Simulation summary

## Al3GaN6Sc2 in Cm
GGA-PBE results
volume: 12 Å3/atom

## V5B2Si in I4/mcm
LDA results
volume: 11 Å3/atom
measured: volume = 11.38 Å³/atom (diffraction)

## As2K2Ni in Cmcm
LDA results
volume: 24 Å3/atom
measured: volume = 26.32 Å³/atom (diffraction)

## P3Sn4 in R-3m
MACE-MPA-0 (machine-learned potential) results
volume: 24 Å3/atom

## Nb2O5 in Pbam, (010) in-plane biaxial strain of +1.5%
PET-OMat-S (machine-learned potential) results
volume: 19 Å3/atom
measured: unstrained Nb2O5 (C2/c): volume = 11.91 Å³/atom (diffraction)

## YLuAl2O6 in P-3m1, +1% biaxial strain in the (0001) plane
GGA-PBE results
volume: 12 Å3/atom

## L10 AuCu, (001) in-plane biaxial strain of -1%
LDA results
volume: 14 Å3/atom
measured: unstrained AuCu (P4/mmm): volume = 14.39 Å³/atom (diffraction)

## InGaBN3 in Cm
GGA-PBEsol results
volume: 10 Å3/atom

## InB2As3 in P-6m2, at 1 GPa
PBE+D3(BJ) results
volume: 18 Å3/atom

## O9Pb3SnTi2 in P4/mmm, external pressure of 3 GPa
GGA-PBEsol results
volume: 12 Å3/atom

## AuAgZn2 in Fm-3m
GGA-PBEsol results
volume: 15 Å3/atom
measured: volume = 15.60 Å³/atom (diffraction)

## zinc-blende InP, (001) in-plane biaxial strain of -1%
PET-OMat-S+D3(BJ) (machine-learned potential) results
volume: 25 Å3/atom
measured: unstrained InP (F-43m): volume = 25.41 Å³/atom (diffraction)

## GeO8SiSn2 in Cmmm, (010) in-plane biaxial strain of -1.5%
rigid-ion Morse (force field) results
volume: 10 Å3/atom

## HgSSeZn in R3m, uniaxial strain ∥ [0001]: -2.4%
PET-OMAD-S (machine-learned potential) results
volume: 23 Å3/atom

## Co6NiRu in Pm, uniaxial strain ∥ [001]: -2.25%
GGA-PBEsol results
volume: 11 Å3/atom

## ClNV in Cmmm, external pressure of 4 GPa
PET-OMat-S (machine-learned potential) results
volume: 13 Å3/atom

## AsFHg2 in R3m
PBE+D3(BJ) results
volume: 25 Å3/atom

## CaCu5-type Co5La in P6/mmm, (0001) in-plane biaxial strain of -1%
CHGNet 0.3.0 (machine-learned potential) results
volume: 14 Å3/atom
measured: unstrained Co5La (P6/mmm): volume = 14.96 Å³/atom (diffraction)

## Ge2N8Si3Sn in Pm, (001) in-plane biaxial strain of +3.6%
GGA-PBEsol results
volume: 12 Å3/atom

## CdMgO4Zn2 in P3m1, (11-20) in-plane biaxial strain of +2.25%
SevenNet-l3i5 (machine-learned potential) results
volume: 14 Å3/atom

## MgO2Pb in P4/nmm, uniaxial strain ∥ [001]: +0.8%
LAK results
volume: 19 Å3/atom

## GeS2Se2Si in C2, uniaxial strain ∥ [001]: -0.5%
GGA-PBEsol results
volume: 25 Å3/atom

## Al2AsGaP2 in P3m1, (10-10) in-plane biaxial strain of +1.5%
PET-OMAD-S (machine-learned potential) results
volume: 22 Å3/atom

## GeSiTi2 in C2/m, (010) in-plane biaxial strain of -1.2%
GGA-PBEsol results
volume: 15 Å3/atom